tetraindium triselenide (In4Se3) [Pnnm, orthorhombic] was studied in Slack's formula on r²SCAN's elastic constants, where its κ_L (Slack, 300 K) equals 0.9 W/m·K. Measurements on it find a thermal conductivity of 0.84 W/(m K) (polycrystal, 323 K, less the electrons' part, laser flash).
Within DFT-PBEsol, Ca2YSe3 [P-3m1] is found to have a calculated band-gap energy of 0.00 eV.
Within r²SCAN+rVV10, BeSnSb2 (116) [I-42d, tetragonal] is found to have a surface energy σ of 0.80 J m⁻².
bonaccordite (Ni2FeO2(BO3)) was studied in r²SCAN+U, where its heat of formation equals -1.80 eV per atom.
Within hybrid DFT (HSE06), AgPS3 [C2/m, monoclinic] is found to have a calculated band-gap energy of 2.34 eV.
Within DFT (r2SCAN), Sc6Se5S [C2/m, monoclinic] is found to have a modulus of rigidity of 51 GPa and a modulus of elasticity in tension of 128 GPa.
Ag7Sn [Fm-3m] was studied in r²SCAN+rVV10, where its plasma frequency anisotropy ω_p,mid/ω_p,max along the principal axes equals 1, its planar-surface α_s equals 18 %, its visible light transmission (VLT) at 10 nm film thickness equals 33 %, its plasmonic quality factor −ε_1/ε_2 at 633 nm equals 1.97, its optical reflectivity at a wavelength of 633 nm equals 83 % and its 633 nm reflectivity contrast between light polarizations equals 0 points.
Within r²SCAN+rVV10, perovskite calcium zirconium sulfide [Pnma, orthorhombic] is found to have a maximum directional lattice thermal conductivity at room temperature from the Boltzmann transport equation with r2SCAN of 2.40 W/m·K.